With SevenNet-l3i5 (machine-learned potential), we obtain for MoWC (I-4m2) (ε_[110] = +1.6%, uniaxial) a V/N of 12.7 Å³/atom.
With SevenNet-0 (machine-learned potential), we obtain for ordered Pd2Ge0.5Si0.5 (P-6m2) an enthalpy of formation of -0.51 eV atom⁻¹.
Calculations on rock-salt SnSe (Fm-3m) (ε_biax = -0.75% in the (001) plane) with LDA yield a V/N of 25.2 Å³/atom. As measured, unstrained SnSe (Fm-3m) has a volume of 27.27 Å³/atom (diffraction).
With PBE+D3(BJ), we obtain for a sheet of PbI2 (-1% equibiaxial in-plane strain) (remark: without LO-TO splitting) a maximum zone-center phonon frequency (no LO-TO splitting) of 129 cm^-1.
Calculations on B2Al2P3As (Amm2) with PET-OMat-S (machine-learned potential) yield a Voigt–Reuss–Hill shear modulus of 68.45 GPa, a VRH-averaged elastic modulus E of 169.0 GPa, a Poisson's ratio (Hill) of 0.234, a theoretical Vickers hardness (Hv, empirical model) of 10.34 GPa, a longitudinal wave velocity of the polycrystalline aggregate of 8.063 km/s and a vt (polycrystal) of 4.748 km/s.
With RPBE, we obtain for a sheet of MoSe2 (-1% equibiaxial in-plane strain) an electron affinity of 3.76 eV.
With PBEsol, we obtain for WSiC2 (P3m1) (+4.5% [1-100]/[0001] shear strain) an average nearest-neighbor distance of 1.932 Å, a minimum first-shell distance around Si of 1.881 Å and a d_max from Si to its first coordination shell of 1.929 Å.
With r2SCAN, we obtain for a sheet of GeS (+1% equibiaxial in-plane strain) an electron affinity of 3.27 eV.